Q: What does SevenNet-0 (machine-learned potential) give for Li2AgF4 (Cmmm) (remark: without LO-TO splitting)?
A: The highest optical phonon frequency at Γ is 399 cm-1.

Task: estimate the PBE result for PtIrSi (F-43m) (on the lattice of PtNiSi).
Answer: D(E) averaged from about 0.2 eV below to about 0.2 eV above EF 0.703 states/eV per atom and average electron speed at the Fermi level 3.769 10⁵ m/s

Q: What does PET-MAD-S 1.6 (machine-learned potential) give for Cu2TiWO6 (R-3) (remark: without LO-TO splitting)?
A: The highest optical phonon frequency at Γ is 786 cm-1.

Q: What does LAK give for FePtPdNi (Cmmm) (+1.5% biaxial strain in the (001) plane)?
A: The D(E) averaged from about 0.2 eV below to about 0.2 eV above EF is 0.699 states/eV per atom, the spin polarisation in the vicinity of the Fermi level is -57.52 % and the largest single-site spin moment (m_max) is 3.364 μB.

Q: What does PBE give for CaPbTi2O6 (P4mm) (at p = 5 GPa)?
A: The hole effective mass (harmonic mean over directions) is 0.854 mₑ.

Task: estimate the MACE-MPA-0 (machine-learned potential) result for LiZn (P42/mmc).
Answer: V/N 14.7 A^3/atom
Measurements on LiZn (Fd-3m) find a volume of 15.14 Å³/atom (diffraction).

Q: What does SevenNet-l3i5+D3(BJ) (machine-learned potential) give for Mg3Sb2 (P-3m1)?
A: The C44 is 16.68 GPa, the Poisson's ratio (Voigt–Reuss–Hill average) is 0.361, the polycrystalline longitudinal sound velocity is 4.019 km s⁻¹, the aggregate shear-wave velocity VS is 1.875 km s⁻¹ and the elastic Debye temperature θD is 213.6 K.
Experiment gives Mg3Sb2 (P-3m1) a longitudinal speed of sound of 3.79 km/s, a transverse speed of sound of 1.98 km/s and a Debye temperature of 241 K (single crystal, calorimetric, T^3 term of low-temperature heat capacity).

Q: What does LDA give for Cd3ZnSe4 (Pc) (remark: doubtful: it includes the strain energy of another functional's geometry)?
A: The heat of formation is -0.54 eV/atom.

Task: estimate the Buckingham (force field) result for TiO2 (P3221) (biaxial ε∥ = +1.6%, (0001) plane).
Answer: strain energy Es 1.242 meV per atom and mean in-plane stress σ∥ (positive = tensile) 0.583 GPa

Q: What does rigid-ion Morse (force field) give for Ba2SrZr2SnO9 (P3m1) (at 4 GPa)?
A: The V/N is 14.1 A^3/atom.

Task: estimate the PBEsol result for Pb3CdSSe3 (R3m) (+2% biaxial strain in the (0001) plane).
Answer: strain along the (0001) plane normal -2.289 %

Q: What does HSE06@PBE give for SiO2 (P3121) (at p = 5 GPa)?
A: The calculated bandgap is 7.89 eV.
In the lab, SiO2 (hexagonal, P3121) at ambient pressure shows a band gap of 8.9 eV (direct).